Calculated properties

DFT-PBE predicts that tetragonal Tm$_{2}$Hf$_{2}$Mn$_{4}$Si$_{7}$ (space group #139) has a formation energy of -0.62 eV per atom.
As measured, GaSb (F-43m) has a formation enthalpy of -41.9 kJ/mol, or -0.217 eV per atom. DFT (LDA) gives tetragonal gallium antimonide (GaSb) (space group #119) a formation energy of 0.00 eV per atom.
PET-OMat-S (machine-learned potential) gives trigonal InGaNSb (space group #156) a formation energy of 0.12 eV per atom.
LAK gives Sc4O4TeSe (space group Cmmm) (remark: doubtful: it includes the strain energy of another functional's geometry) a formation energy of -3.03 eV per atom.
PBE+U predicts that MnTlPO4 (space group P21/c) has a formation energy of -2.30 eV per atom.
DFT-PBEsol predicts that L11 PtCu (space group R-3m) has a formation energy of -0.15 eV per atom.
PBE+D3(BJ) predicts that AuAlSSe (space group Pmm2) has a formation energy of -0.30 eV per atom.
DFT-PBE gives orthorhombic WNbSi$_{4}$ (space group #67) a formation energy of -0.40 eV per atom.
In the lab, HgTe (F-43m) shows a formation enthalpy of -33.9 kJ/mol (298 K). DFT-r2SCAN predicts that HgTe (space group P3221) (remark: doubtful: it includes the strain energy of another functional's geometry) has a formation energy of -0.14 eV per atom.
PBE+D4 gives tetragonal AgBiO$_{2}$ (space group #99) a formation energy of -0.63 eV per atom.
DFT-PBEsol gives AsGaSe2Te (space group R3m) (remark: doubtful: it includes the strain energy of another functional's geometry) a formation energy of -0.19 eV per atom.
SevenNet-0 (machine-learned potential) predicts that MoMnB2 (space group I41md) has a formation energy of -0.52 eV per atom.
MACE-MPA-0 (machine-learned potential) gives Ba2Sn2Se3Te3 (space group P-6m2) a formation energy of -0.83 eV per atom.
DFT-PBE gives PdAuSn6Bi2 (space group C2) (remark: doubtful: it includes the strain energy of another functional's geometry) a formation energy of -0.06 eV per atom.
PBE+U gives orthorhombic Pb$_{3}$MnV$_{2}$O$_{9}$ (space group #63) a formation energy of -2.00 eV per atom.
DFT (LDA) gives cubic Fe$_{2}$Ni (space group #227) (remark: doubtful: it includes the strain energy of another functional's geometry) a formation energy of 0.25 eV per atom.
DFT-r2SCAN gives rhombohedral YSc$_{3}$InN$_{5}$ (space group #160) a formation energy of -1.65 eV per atom.
PET-OMat-S (machine-learned potential) gives monoclinic CoNi$_{7}$Si$_{3}$Ge (space group #6) a formation energy of -0.47 eV per atom.
DFT-PBE predicts that trigonal WMoRh$_{3}$Al$_{7}$ (space group #149) has a formation energy of -0.37 eV per atom.
DFT-r2SCAN gives tetragonal ordered Ge$_{0.5}$Si$_{2.5}$N$_{4}$ (space group #82) (remark: doubtful: it includes the strain energy of another functional's geometry) a formation energy of -0.99 eV per atom.
DFT-r2SCAN predicts that SnGe (space group P2/c) has a formation energy of 0.27 eV per atom.
DFT-r2SCAN predicts that SrCuN (space group P63/mmc) has a formation energy of -0.16 eV per atom.
DFT-PBEsol gives tetragonal CoAgAl$_{2}$ (space group #123) a formation energy of -0.35 eV per atom.
PBE+U predicts that cubic Eu$_{6}$Ru$_{12}$PdZn$_{4}$ (space group #229) has a formation energy of 0.24 eV per atom.